When a tantalum-on-titanium substitution in Ti2NbSn in P4/mmm (substituted fraction x = 1/16) is calculated with r²SCAN+SOC, the density of states within about 0.4 eV of the Fermi energy is 0.786 states/eV per atom.
When an aluminum-on-gallium substitution in ZrCu2Ga in Fm-3m (substituted fraction x = 1/8) is calculated with rev-vdW-DF2, the density of states within about 0.4 eV of the Fermi energy is 0.302 states/eV per atom.
We ran PBEsol on a nickel-on-copper substitution (next to 4 Al and 8 Cu) in Cu5Al4 in I4/mmm (substituted fraction x = 1/15) and found that its density of states within about 0.4 eV of the Fermi energy is 0.286 states/eV per atom.
We ran PET-OMat-S (machine-learned potential) on Rb2CaZn2S4(010) surface in C2/m (thickness t = 5.9 Å) and found that its specific surface energy is 0.5 J m-2.
When In3Al2P4As in Imm2 is calculated with HSE06, the lattice parameter along the a axis is 4.069 Å, the b lattice parameter is 4.079 Å, the unit-cell edge length c is 28.86 Å, the ρ_calc is 4.140 g/cm^3, the average distance from each atom to its closest neighbor is 2.463 Å and the closest atom–atom distance is 2.402 Å.
When Bi substituting for Sb in Zn3SbI3 in Pm (1 in 4) is calculated with r2SCAN, the lattice parameter along the a axis is 7.235 Å, the b lattice parameter is 4.421 Å, the unit-cell edge length c is 7.577 Å, the doped-site bond distance d_avg, averaged over the 4 nearest neighbours is 2.621 Å and the change in cell volume per atom is 0.952 %.
When a manganese-on-iron substitution in KLaFe2O6 in P4/mmm (substituted fraction x = 1/8) is calculated with HSE06, the density of states within about 0.4 eV of the Fermi energy is 0.072 states/eV per atom, the near-E_F spin polarization is 97.11 %, the total magnetization of the cell is 31 Bohr magnetons and the max. atomic spin moment m_s is 3.806 Bohr magnetons.
When BaAu2BiSb in P4/nmm is calculated with PBEsol, the density of states within about 0.2 eV of the Fermi energy is 0.390 states/eV per atom.
When tetragonal barium molybdate is calculated with DD-RSH-CAM, the calculated max. energy gap near E_F is 7.671 eV and the calculated occupied-unoccupied gap is 7.671 eV. In experiments on it, the optical gap is 4.43 eV (at an unstated temperature, by optical absorption, on a single crystal).
We ran PBEsol+DMFT on Mg6VCrO8 in P4/mmm and found that its long-time d-shell moment in the paramagnet (maximum over sites) is 3.861 Bohr magnetons and its maximum equal-time d-shell moment is 3.910 Bohr magnetons.
We ran r²SCAN+SOC on BaIrPdIn2(100) surface in P4/nmm (thickness t = 4.7 Å) (remark: doubtful) and found that its density of states within about 0.2 eV of the Fermi energy is 0.477 states/eV per atom.
When a neutral Cl vacancy in Fr2AgSbCl6 in Fm-3m (30-atom cell) is calculated with r2SCAN, the total magnetization of the cell is 1 Bohr magnetons and the max. atomic spin moment m_s is 0.378 Bohr magnetons.
We ran r²SCAN+rVV10 on a neutral vacant nitrogen site (3-fold site) in RbLaSiC4N8 in I-4 (30-atom supercell) and found that its total magnetization of the cell is 1 Bohr magnetons and its max. atomic spin moment m_s is 0.180 Bohr magnetons.
We ran mBEEF on a phosphorus-on-selenium substitution (next to 1 Ga and 3 Zn) in AgZn2GaSe4 in Pm (substituted fraction x = 1/16) (remark: doubtful: it includes the strain energy of another functional's geometry) and found that its substitution energy is 1.0 eV.
We ran r2SCAN on PdCuIn2Sn4 in P2/m and found that its lattice parameter along the a axis is 5.705 Å, its b lattice parameter is 4.257 Å, its unit-cell edge length c is 7.946 Å, its ρ_calc is 7.524 g/cm^3, its average distance from each atom to its closest neighbor is 2.738 Å and its mean interatomic distance between palladium and its 8 nearest neighbouring atoms is 2.778 Å.
We ran LDA on the (010) surface of LaYNiCu in Amm2 (7.5 Å film) and found that its work function Φ is 3.3 eV.
We ran PBEsol on a (110) surface slab of V2Mo (thickness ~11 Å, Ge replacing the outermost V atoms) and found that its average distance from each atom to its closest neighbor is 2.553 Å, its thickness excluding van der Waals radii is 8.629 Å and its minimum distance d_min from a substitution site to any atom in the rest of the slab is 2.644 Å.
When SrTl2O2 in R-3m is calculated with r²SCAN+D4, the E_form is -1.6 eV/atom.
We ran PBEsol+D3(BJ) on a 2D form of zinc telluride in R-3m (N = 3 layers) and found that its hole effective mass (harmonic mean over directions) is 0.210 m₀.
When the (11-20) surface of Ti2NAs in R3m (9.4 Å film) is calculated with PBEsol, the density of states within about 0.2 eV of the Fermi energy is 0.476 states/eV per atom.
We ran r2SCAN on LaCoIr in Imma (remark: doubtful: the cells may be in different spin or electronic states, so their differences needn't come from the stated change) and found that its energy relative to the composition-weighted average of LaIr2 and LaCo2 in their Fd-3m forms is 10.94 meV atom⁻¹.
We ran PBEsol on an oxygen-on-nitrogen substitution in Zr2N in I41/amd (substituted fraction x = 1/10) and found that its substitution energy is -1.6 eV.
We ran HSE06 on neutral indium on the vanadium site in VNi5In in P4/mmm (28-atom supercell) and found that its density of states within about 0.4 eV of the Fermi energy is 0.253 states/eV per atom.
We ran LAK on Ta2MoCN2 in Pm and found that its density of states within about 0.4 eV of the Fermi energy is 0.174 states/eV per atom.